We ran DFT-HSE06 on BaNb$_2$O$_6$ (barium niobium oxide) (space group No. 12) (-2.4% uniaxial strain along [001], other dimensions held) and found that its theoretical E$_g$^dir is 5.154 eV, its E(ε) − E(0) is 4.221 meV/atom and its tension-positive uniaxial stress is -3.760 GPa. In the lab, unstrained BaNb2O6 (C2221) shows a band gap of 3.84 eV (powder, diffuse reflectance).
We ran DFT-PBEsol on Fe$_2$GaGe (iron gallium germanide) (space group No. 225) and found that its volume per atom is 11.5 Å³ per atom.
We ran PET-MAD-S 1.6 (machine-learned potential) on WRuAl$_2$ intermetallic (space group No. 63) and found that its lowest optical-branch frequency at the BZ center (negative for an imaginary mode) is 84.48 1/cm.
We ran DFT-PBEsol on IrAgCuAl intermetallic (space group No. 216) (on the lattice of IrPdCuAl) (remark: without LO-TO splitting) and found that its ω$_{max}$(Γ) is 310 1/cm.
We ran HSE06+D3 on BaSeSO$_6$ (space group No. 146) (+0.8% biaxial strain in the (0001) plane) (remark: without LO-TO splitting) and found that its ω$_{max}$(Γ) is 1264 1/cm.
We ran LMBJ on NaLi3Be2S4 (space group Cm) (at 4 GPa) and found that its theoretical band-gap energy is 5.33 eV.
When CsNa$_2$TaS$_4$ (cesium sodium tantalum sulfide) (space group No. 121) is calculated with DFT-r2SCAN, the theoretical band-gap energy is 2.94 eV.
We ran HISS+SOC on Zr$_3$ScCd$_4$ intermetallic (space group No. 107) and found that its density of states within about 0.2 eV of the Fermi energy is 0.309 states/eV per atom.
When TiRuAl2 (space group Fm-3m) (on the lattice of TiAgAl2) is calculated with r2SCAN+D3(BJ)-ATM, the magnetic moment is 0.16 Bohr magnetons per atom.
We ran DFT-r2SCAN on Co$_2$PdSn$_4$ intermetallic (space group No. 166) and found that its unit-cell parameter a is 4.081 Å, its cell parameter along the c axis is 27.36 Å, its crystal density is 8.825 g/cc, its average nearest-neighbor distance ⟨d$_{NN}$⟩ is 2.605 Å, its shortest center-to-vertex distance in the Pd coordination polyhedron is 2.683 Å and its d$_{max}$ from Pd to its first coordination shell is 2.762 Å.
We ran mBEEF on Ta$_4$AuSiC$_2$ (space group No. 187) and found that its volume per atom is 13.9 Å³ per atom.
We ran DFT-HSE06 on ZnInAsSe (space group No. 160) and found that its volume per atom is 26.0 Å³ per atom.
When HfTiPdCu intermetallic (space group No. 99) is calculated with DFT (LDA), the E$_f$ is -0.39 eV/atom.
When ordered Sn$_{0.25}$Si$_{0.75}$ (space group No. 164) (+4.5% uniaxial strain along [0001]) is calculated with DFT-PBEsol, the lowest optical-branch frequency at the BZ center (negative for an imaginary mode) is 48.25 1/cm, the directionally averaged lattice thermal conductivity κ$_L$ at 300 K is 37.54 W/(m·K), the in-plane (⊥ c) lattice thermal conductivity at 300 K is 44.39 W/(m·K), the c-axis phonon thermal conductivity κ$_{ph}$ at T = 300 K is 23.84 W/(m·K) and the Tr(κ$_L$)/3 at 300 K with zero isotopic mass variance is 42.54 W/(m·K).
When ordered PbSe$_{0.25}$Te$_{0.75}$ (space group No. 123) (+1.5% biaxial strain in the (110) plane) is calculated with MACE-MPA-0 (machine-learned potential), the E(ε) − E(0) is 4.542 meV/atom and the ⟨σ$_∥$⟩ (tension positive) is 1.368 GPa.
We ran DFT-r2SCAN on NH$_4$At (space group No. 44) and found that its E$_f$ is -0.49 eV/atom.
When W2IrNi (space group Pmm2) (+3% uniaxial strain along [100], other dimensions held) is calculated with DFT-r2SCAN, the average nearest-neighbor distance ⟨d$_{NN}$⟩ is 2.687 Å, the shortest center-to-vertex distance in the W coordination polyhedron is 2.675 Å and the d$_{max}$ from W to its first coordination shell is 2.835 Å.
When CdAl2S4 (space group P-42m) is calculated with DFT-HSE06 (remark: without LO-TO splitting), the ω$_{max}$(Γ) is 483 1/cm. Experimentally, CdAl2S4 (I-4) has a highest zone-centre phonon of 449 cm⁻¹ (single crystal, Raman scattering).
When Fr$_2$Ag$_5$AuS$_4$ (francium silver gold sulfide) (space group No. 12) is calculated with PET-MAD-S 1.6 (machine-learned potential) (remark: doubtful: it relaxed to a cell whose proportions differ from the given one's by over 8%), the Hill-averaged shear modulus G$_H$ is 7.28 GPa, the aggregate Young's modulus Y (VRH) is 18.30 GPa, the highest Gamma-point phonon wavenumber of the calculated cell is 331.0 1/cm, the mixing enthalpy with respect to P-3m1 FrAg$_3$S$_2$ and P-3m1 FrAu$_3$S$_2$ is -5.730 meV/atom, the ν$_H$ is 0.256 and the speed of sound (longitudinal, polycrystalline) is 1.971 km/s.
When MgCd2HgS4 (space group Pm) (-2.4% uniaxial strain along [001]) is calculated with DFT-HSE06, the theoretical band-gap energy is 2.14 eV.
We ran DFT-r2SCAN on CaSnS$_2$ (calcium tin sulfide) (space group No. 129) (started as Pmn21) and found that its volume per atom is 24.1 Å³ per atom.
When Mn$_2$AlB$_2$ MAB phase (space group No. 65) (+1% uniaxial strain along [100]) is calculated with DFT-HSE06, the volume per atom is 8.8 Å³ per atom. Measurements on unstrained Mn2AlB2 (Cmmm) find a volume of 9.35 Å³/atom (diffraction).
We ran DFT-r2SCAN on Ti$_3$TaSn$_2$ intermetallic (space group No. 164) and found that its c-axis resistivity scaling figure of merit (ρ$_{0λ}$) is 13.97 10⁻¹⁶ Ω m².
When Ga$_3$Al$_2$PAs$_4$ (space group No. 160) is calculated with GFN1-xTB (tight binding), the volume per atom is 22.7 Å³ per atom.
We ran DFT (LDA) on Ca2PdPtN2 (space group Pmmm) and found that its density of states within about 0.2 eV of the Fermi energy is 0.358 states/eV per atom.
We ran PET-MAD-S 1.6 (machine-learned potential) on FrPtH$_2$ (francium platinum hydride) (space group No. 63) and found that its volume per atom is 24.4 Å³ per atom.
We ran OFR2 on Ba$_2$CaTaO$_6$ (barium calcium tantalum oxide) (space group No. 12) and found that its volume per atom is 15.1 Å³ per atom.
We ran MACE-MPA-0 (machine-learned potential) on LaC$_8$ (lanthanum carbide) (space group No. 191) and found that its volume per atom is 11.5 Å³ per atom.
We ran DFT-HSE06 on CdZn$_3$Hg$_2$S$_5$Se (space group No. 8) and found that its volume per atom is 23.2 Å³ per atom.
When CaGeIn$_4$S$_8$ (space group No. 160) is calculated with TM (remark: doubtful: it includes the strain energy of another functional's geometry), the E$_f$ is -0.77 eV/atom.
We ran PET-OMAD-S (machine-learned potential) on HfZrW$_2$Ge$_2$ (hafnium zirconium tungsten germanide) (space group No. 107) and found that its E$_f$ is -0.48 eV/atom.
We ran MS2 on MoN (molybdenum nitride) (space group No. 194) (+0.75% uniaxial strain along [0001]) and found that its volume per atom is 10.0 Å³ per atom. In experiments on unstrained MoN (P63mc), the volume is 10.01 Å³/atom (diffraction).